Simulation summary

anatase (titania) was studied in rigid-ion Morse (force field), where its atomic volume equals 11.4 A^3/atom. Experimentally, it has a volume of 12.01 Å³/atom (diffraction).

rhombohedral NbCsI6 in R-3m was studied in DFT-PBEsol, where its atomic volume equals 46.2 A^3/atom.

Hf2Al in I4/mcm was studied in DFT-r2SCAN, where its atomic volume equals 20.2 A^3/atom.

Within HSEsol, tetragonal MnCrV4 in P4/mmm is found to have an atomic volume of 11.8 A^3/atom.

Within DFT-HSE06, monoclinic AgNi3 in C2/m (remark: doubtful: the cell isn't fully relaxed) is found to have an atomic volume of 13.0 A^3/atom.

monoclinic VRbBr6 in C2/m was studied in DFT-PBEsol, where its atomic volume equals 32.2 A^3/atom.

Within HISS, cubic SnZr3O in Pm-3m is found to have an atomic volume of 17.9 A^3/atom.

Within DFT-PBEsol, cubic AlCoMn2 in F-43m (-1.5% biaxial strain in the (110) plane) (remark: doubtful) is found to have an atomic volume of 11.0 A^3/atom.

Within DFT-HSE06, tetragonal Al2CuNiPt2Ti2 in P-4m2 (at 10 GPa) is found to have an atomic volume of 13.4 A^3/atom.

Within DFT-PBEsol, monoclinic PbMgSr2S4 in P2/m is found to have an atomic volume of 24.2 A^3/atom.

rhombohedral ordered Sn0.25Si0.75 in R3m (+1.6% biaxial strain in the (0001) plane) was studied in SevenNet-l3i5 (machine-learned potential), where its atomic volume equals 24.5 A^3/atom.

HfNbTa2Ge2 in Cmcm (at 2.5 GPa) was studied in BEEF-vdW, where its atomic volume equals 17.8 A^3/atom.

Within B1WC, tetragonal bismuth oxyselenide in I4/mmm is found to have an atomic volume of 18.0 A^3/atom. Experiment gives Bi2O2Se (I4/mmm) a volume of 18.49 Å³/atom (diffraction).

Within PBEsol+D3(BJ), tetragonal Al8Mg in I4/mmm is found to have an atomic volume of 16.1 A^3/atom.

Within r2SCAN+SOC, orthorhombic CuBa2S3 in Immm is found to have an atomic volume of 26.9 A^3/atom.

hexagonal CuPtTa in P-6m2 was studied in DFT-HSE06, where its atomic volume equals 14.8 A^3/atom.